Simulation summary

According to HISS, rhombohedral V₃Te₄ (R3̄) (remark: doubtful) has a calculated direct band gap of 0.668 eV.

At the r2SCAN level, orthorhombic LaZn₄ (Cmcm) (shear strain of +1.8% between the [001] and [100] directions) shows a D(E) averaged from about 0.2 eV below to about 0.2 eV above E_F of 0.538 states/eV per atom, a strain-induced change in total energy of 1.092 meV per atom and a shear stress σ_s of 0.987 GPa.

According to HSE06+D3, orthorhombic BiNO₂F₆ (Cmmm) (remark: doubtful: two programs disagree under rev-vdW-DF2) has an average volume per atom of 14.8 Å3/atom.

According to MS1, Ir4MgZnHf2 (I4/mmm) has a formation energy per atom of -0.73 eV atom⁻¹.

According to SCAN, rhombohedral LiAg₂BiCl₆ (R3) has a formation energy per atom of -1.07 eV atom⁻¹.

According to PET-OMAD-S+D3(BJ) (machine-learned potential), rhombohedral La₂GeBr₂ (R3̄m) (remark: without LO-TO splitting) has a highest phonon wavenumber at q = 0 (without LO–TO splitting) of 172 1/cm.

At the DD-RSH-CAM level, CB4Cl6O (R3m) (+4.5% shear strain between [0001] and [11-20]) shows a calculated direct band gap of 7.775 eV.

At the MACE-MPA-0 (machine-learned potential) level, Fe4IrCoGe2 (P-4m2) (remark: without LO-TO splitting) shows a highest phonon wavenumber at q = 0 (without LO–TO splitting) of 252 1/cm.

At the r2SCAN level, orthorhombic TiTaRe₂Mo₂ (Imm2) (at a pressure of 10 GPa) shows a D(E) averaged from about 0.2 eV below to about 0.2 eV above E_F of 0.998 states/eV per atom.

At the HSE06 level, tetragonal SrPbMo₂O₈ (I4̄) (fixed CaPbMo₂O₈ cell) shows a m_e* of 1.52 m0.

According to PBEsol, L21 MnCo₂Ge (-1% isotropic strain within the (111) plane) has a D(E) averaged from about 0.2 eV below to about 0.2 eV above E_F of 0.314 states/eV per atom, a ⟨v_F⟩ of 5.083 10⁵ m/s, a degree of spin polarisation around E_F of 97.46 %, a maximum site-projected spin moment of 2.964 μB, a strain-induced change in total energy of 3.351 meV per atom and a half-trace of the in-plane stress tensor (compression negative) of -4.854 GPa. In the lab, unstrained MnCo2Ge (Fm-3m) shows an ordered moment of 3.25 μB (for Mn, XMCD).

According to SevenNet-0 (machine-learned potential), cubic CrFe₂Al (F4̄3m) has a bulk modulus B_0 of 129 GPa.

According to r2SCAN, hexagonal CaSb (P6₃/mmc) (+4.5% isotropic strain within the (0001) plane) (remark: doubtful: the k-mesh, or the interpolation on it, may be too coarse) has an average volume per atom of 34.6 Å3/atom.

According to HSE06, SrCa2In2As4 (P-1) (P-1 order) has a calculated bandgap of 0.89 eV.

At the PBEsol level, tetragonal Y₂Rh₅P₂ (P4/mmm) shows a single-crystal elastic constant C44 of 100.2 GPa, a Hill-averaged Poisson ratio of 0.277, a polycrystalline longitudinal sound velocity of 5.692 km s⁻¹, a transverse elastic wave velocity in the polycrystal of 3.163 km s⁻¹ and a Debye temperature derived from elastic moduli of 419.0 K.

According to SCAN+rVV10, trigonal RaMgSbH (P3m1) (fixed RaMgAsH cell) has a calculated direct band gap of 2.671 eV.

At the HSE06 level, tetragonal dicalcium stannate (Ca₂SnO₄) (I4/mmm) shows an average volume per atom of 13.7 Å3/atom. When Ca2SnO4 (Pbam) is measured, the volume is 13.02 Å³/atom (diffraction).

According to LDA, trigonal In₃BN₂P₂ (P3m1) (-3.6% biaxial strain parallel to (0001), zero out-of-plane strain) has a calculated bandgap of 0.00 eV.

At the mTASK level, orthorhombic dinitrogen monoxide (N₂O) (Pnma) (shear strain of +3.38% between the [001] and [100] directions) (remark: doubtful: the result may have an error that comes from the set-up or the analysis) shows a m_e* of 6.03 m0.

According to LDA, tetragonal Li₄OBr₂ (I4/mmm) (-1% isotropic strain within the (110) plane) has a calculated bandgap of 4.50 eV.

At the revM06 level, double perovskite NaLa₂TaO₆ shows a calculated bandgap of 7.78 eV.

According to r2SCAN, orthorhombic Y₄CoCuS₂ (Amm2) (+1.5% isotropic strain within the (001) plane) has a D(E) averaged from about 0.2 eV below to about 0.2 eV above E_F of 0.625 states/eV per atom, a strain-induced change in total energy of 4.621 meV per atom and a half-trace of the in-plane stress tensor (compression negative) of 2.369 GPa.

According to rVV10, hexagonal SnSiNi₆Ge₄ (P6/mmm) has a calculated bandgap of 0.00 eV.

At the rVV10 level, monoclinic C₅H₁₀N₂O₅ (C2/c) (at a pressure of 0.5 GPa) shows a m_e* of 8.08 m0.